CaGa$_2$Pd (Cmcm); r2SCAN meta-GGA; atomic volume 18.9 Å3/atom
BeLaN$_3$Zr (Cmcm); DFT (PBE); atomic volume 12.7 Å3/atom
FeV2O4 (Fddd); r²SCAN+U; atomic volume 10.8 Å3/atom [experiment: FeV2O4 (Fd-3m): volume = 10.79 Å³/atom (diffraction)]
GdIr$_4$Zr (F-43m); r2SCAN meta-GGA; atomic volume 17.4 Å3/atom
calcite-type iron(III) borate; PBE+U; atomic volume 9.3 Å3/atom [experiment: volume = 8.95 Å³/atom (diffraction)]
Fe$_2$OSe$_2$Sr (Pmmn); r2SCAN meta-GGA; atomic volume 20.6 Å3/atom
BeLaPt$_2$Si (P4/nmm); DFT (PBE); atomic volume 17.6 Å3/atom
Tl2GeS3 (P-1); HSEsol; atomic volume 26.5 Å3/atom
K$_2$Li$_2$O$_4$Pb (P-1); r2SCAN meta-GGA; atomic volume 15.6 Å3/atom
CNOTl (Ima2); DFT (PBE); atomic volume 19.5 Å3/atom
potassium azide (KN$_3$) (C2/m); r2SCAN meta-GGA; atomic volume 16.7 Å3/atom [experiment: KN3 (I4/mcm): volume = 16.62 Å³/atom (diffraction)]
MgNiGe (Pnma); r2SCAN meta-GGA; atomic volume 14.9 Å3/atom [experiment: volume = 15.25 Å³/atom (293 K, diffraction)]